Computed values

With PBEsol, we obtain for cristobalite-type BAsO4 (I-4) (at 9 GPa) a hole effective mass m_h* harmonically averaged over directions of 2.627 m_e, an isotropic shear modulus μ (Hill approximation) of 44.14 GPa, an isotropic Young's modulus in the Voigt–Reuss–Hill (VRH) scheme of 112.9 GPa, a C11 of 143.2 GPa and a C12 of 16.09 GPa.
With PBE, we obtain for L12 InPt₃ a V/N of 17 Å³ per atom. In experiments on it, the volume is 15.86 Å³/atom (diffraction).
Calculations on Ta2VN3 (P-6m2) with r²SCAN yield a crystallographic density D_x of 12.48 g/cc, a mean nearest-neighbour (NN) spacing of 2.161 Å, a lattice constant a of 2.885 Å, a lattice constant c of 8.400 Å and an average V-site bond length (6 nearest neighbors) of 2.116 Å.
Calculations on AlTi₂C MAX phase (P6₃/mmc, no. 194) (-1% isotropic strain within the (0001) plane) with LDA yield a density of electronic states g(E) within roughly 0.2 eV on either side of the Fermi level of 0.343 states/eV per atom, a strain energy per atom of 3.410 meV per atom and a ⟨σ_∥⟩ (tension positive) of -3.934 GPa.
Calculations on YGa2 (P6/mmm) with PET-OMAD-S (machine-learned potential) yield a V/N of 20 Å³ per atom. In the lab, it shows a volume of 21.05 Å³/atom (diffraction).
Calculations on SnAuLi₂ (F4̄3m, no. 216) (under an applied pressure of 16 GPa) with PBEsol yield a computed energy gap of 0.0 eV.
With r²SCAN, we obtain for beta-lithium aluminide (Fd3̄m, no. 227) an electrical resistivity at 300 K of 39 micro-ohm cm. When LiAl (Fd-3m) is measured, the resistivity is 10 μΩ cm (NaTl type, approximate value).
Calculations on B1 lead(II) sulfide (-1.5% isotropic strain within the (001) plane) with PET-OMAD-S (machine-learned potential) yield a strain energy per atom of 5.579 meV per atom and a ⟨σ_∥⟩ (tension positive) of -2.404 GPa.
With PW91, we obtain for sulvanite copper niobium selenide (P4̄3m, no. 215) a hole effective mass m_h* harmonically averaged over directions of 0.636 m_e.
Calculations on HgCd₂SSe₂ (I4̄m2, no. 119) with PET-OMat-S (machine-learned potential) yield a V/N of 29 Å³ per atom.
Calculations on zinc-blende ZnSe (F-43m) (-1.6% uniaxial strain along [001]) with PET-OMat-S (machine-learned potential) yield a Tr(κ_L)/3 at 300 K of 15.81 W/m·K, an in-plane (⊥ c) lattice thermal conductivity at 300 K of 15.78 W/m·K, a c-axis component of the lattice thermal conductivity tensor at 300 K of 15.86 W/m·K and a directionally averaged lattice thermal conductivity at 300 K without isotope scattering of 16.63 W/m·K. Measurements on unstrained ZnSe (F-43m) find a thermal conductivity of 18 W/(m K) (300 K, CVD material), a thermal conductivity of 18 W/(m K) (polycrystal, CVD) and a thermal conductivity of 19 W/(m K) (300 K).
With MS2, we obtain for ZrRu (Pm-3m) (on the lattice of TiRu) a density of electronic states g(E) within roughly 0.2 eV on either side of the Fermi level of 0.271 states/eV per atom and a mean Fermi speed of 9.443 10⁵ m/s.